PBEsol on HSE06 bands + SOC gives delafossite AgInO2 (R-3m) a directionally averaged electron mobility at 300 K of 335.8 cm² V⁻¹ s⁻¹, a μ$_{e}$ in the basal plane at 300 K of 296.6 cm² V⁻¹ s⁻¹, a mobility of electrons parallel to the c axis at T = 300 K of 414.2 cm² V⁻¹ s⁻¹, an average electron mobility in the strained plane at 300 K of 296.6 cm² V⁻¹ s⁻¹, an out-of-plane electron mobility at 300 K under in-plane strain of 414.2 cm² V⁻¹ s⁻¹ and a hole mobility μ$_{h}$ at 300 K (averaged over directions) of 17.26 cm² V⁻¹ s⁻¹. Experimentally, AgInO2 (delafossite, R-3m) has an electron mobility of 1.4 cm²/(V s) (film, 3.3e+20 carriers per cm³, 298 K, Hall mobility, n-type, Sn doped) and an electron mobility of 1.4 cm²/(V s) (film, 3.3e+20 carriers per cm³, 298 K, Hall mobility, Sn-doped, degenerate n-type).
PBEsol predicts that shandite Ni$_{3}$Sn$_{2}$S$_{2}$ (-1.2% uniaxial strain along [0001]) has an electronic DOS in a window of about ±0.2 eV centered on the Fermi energy of 0.489 states/eV per atom, an elastic strain energy of 1.052 meV per atom and a uniaxial stress σ (positive in tension) of -1.875 GPa.
PBEsol gives BaSrNBr (#10) an E$_{form}$ of -1.37 eV per atom.
PBEsol gives RuTl$_{2}$ (#70) a cell volume per atom of 20.3 A^3/atom.
PBEsol predicts that NiSi3P4 (I-42m) (-4.5% biaxial strain in the (001) plane) has a cell volume per atom of 16.4 A^3/atom. As measured, unstrained NiSi3P4 (I-42m) has a volume of 17.22 Å³/atom (diffraction).
WC gives cadmium(II) selenide (#194) (remark: doubtful: it includes the strain energy of another functional's geometry) a relative energy vs. the sphalerite-type polymorph of 116.2 meV per atom.
PBEsol predicts that L11 NiCu (R-3m) has a phonon-limited basal-plane resistivity at 300 K of 3.119 uOhm cm, a c-axis resistivity due to electron-phonon scattering at 300 K of 3.441 uOhm cm, a λ$_{e}$-ph of 0.102 and an electron MFP at 300 K of 26.26 nm.
WC predicts that LiTlO$_{2}$ (#141) (on the lattice of LiScO2) has an electronic DOS in a window of about ±0.2 eV centered on the Fermi energy of 0.056 states/eV per atom.